Calculated properties

## Ti3Mo3Sb2 (space group R32)
PBEsol results
average volume per atom: 16.3 Å^3/atom

## Sc₆Ni₂PdZn₃ (space group #65)
PET-OMat-S (machine-learned potential) results
average volume per atom: 17.7 Å^3/atom

## TaV₃Ge₂C₂ (space group #156)
r2SCAN+SOC results
average volume per atom: 12.4 Å^3/atom

## α-quartz SiO₂, ε_biax = -1% in the (0001) plane
PET-OMAD-S (machine-learned potential) results
average volume per atom: 12.7 Å^3/atom
measured: unstrained SiO2 (P3221): volume = 12.55 Å³/atom (diffraction)

## ε-Cu₃Sn (space group #59)
PBEsol results
average volume per atom: 13.8 Å^3/atom
measured: volume = 14.05 Å³/atom (diffraction)

## V₂GeN (space group #194)
r2SCAN+SOC results
average volume per atom: 11.6 Å^3/atom

## CdPb₃Sn₂S₆ (space group #6), at 1.5 GPa
PBEsol results
average volume per atom: 23.5 Å^3/atom

## GaAl6As5Sb2 (space group R3m)
r²SCAN results
average volume per atom: 24.7 Å^3/atom

## LaTaSbO (space group #129)
HSE03+SOC results
average volume per atom: 21.4 Å^3/atom

## Al4BiAsSb2 (space group R3m)
mBEEF results
average volume per atom: 28.3 Å^3/atom

## BeHg₃Te₄ (space group #215)
AM05 results
average volume per atom: 31.3 Å^3/atom

## In₆As₂PSb₃ (space group #12)
PBEsol results
average volume per atom: 24.6 Å^3/atom

## GaBiIn₂S₆ (space group #8)
MACE-MPA-0+D3(BJ) (machine-learned potential) results
average volume per atom: 23.6 Å^3/atom

## BaCaZn₂Pb₂ (space group #164)
r²SCAN results
average volume per atom: 28.6 Å^3/atom

## ZnHg₃S₄ (space group #38)
vdW-DF3-opt2 results
average volume per atom: 25.6 Å^3/atom

## Pb3Sn2S2Se3 (space group R3m)
PET-OMat-S (machine-learned potential) results
average volume per atom: 28.0 Å^3/atom